| Formula | Symmetry | expt. | Theory | low-frequency dielectric constant |
|---|---|---|---|---|
| yttrium niobium oxide (YNb3O6) | P6322, hexagonal | - | r²SCAN | 13 |
| barium scandium iridium oxide (Ba3Sc2IrO9) | P-3m1, trigonal | - | r²SCAN, with HSE06's ε∞ | 27 |
| K2LiTaSe2S2 | Fmm2, orthorhombic | - | r²SCAN+rVV10 | 8 |
| sodium aluminum oxide (NaAlO2) | Pbca, orthorhombic | - | r²SCAN | 7 |
| PbLaBi3Nb2O11Te | P21, monoclinic | - | r²SCAN | 99 |
| Ti2PoO6 | C2, monoclinic | - | r²SCANh | 54 |
| ordered inverse spinel Zn2TiO4 | - | Zn2TiO4 (alloy, Fd-3m): static permittivity 20 (dielectric resonator) | B3LYP | 25 |
| Sr4As2O | I4/mmm, tetragonal | - | r²SCANh | 33 |
| Cu2ZnSiTe4 | I-42m, tetragonal | - | HSE06+D3 | 10 |
| Hf2(CN2)F6 | P4/mbm | - | r²SCAN | 9 |
| Pb7Sb2F20 | P-1 | - | r²SCAN+rVV10 | 28 |
| HfO(SeO3) | C2/c, monoclinic | - | r²SCAN+D4 | 11 |
| Zr3TiNb4O12N4 | P1 | - | HSE06 | 26 |
| ferroelectric LiNbO3 | R3c | static permittivity 28 (single crystal, along polar axis) | HSE06 | 35 |
| TiNb3O6 | R-3 | - | HSE06 | 19 |
| Ca2ScNbSi2O10 | P-1, triclinic | - | PBE0 | 16 |
| thorium titanium oxide (ThTiO4) | I41/a, tetragonal | - | r²SCAN | 22 |
| Cs2LiPO4 | Cmc21, orthorhombic | - | r²SCAN | 7 |
| BaIn2O4 | Pna21 | - | r²SCANh | 12 |
| lithium strontium lanthanum oxide (Li3Sr3La5O12) | Pm, monoclinic | - | HSE06 | 22 |
| Zr3SnO8 | I-42m | - | r²SCAN | 66 |
| NaBa7Fe2Ti3Nb3O24 | R3m, rhombohedral | - | PBEsol+U | 111 |
| CuSi2P3 | Cmc21 | - | HSEsol | 12 |
| praseodymium neodymium tungsten nitride (PrNdW2N6) | R3, rhombohedral | - | r²SCANh | 66 |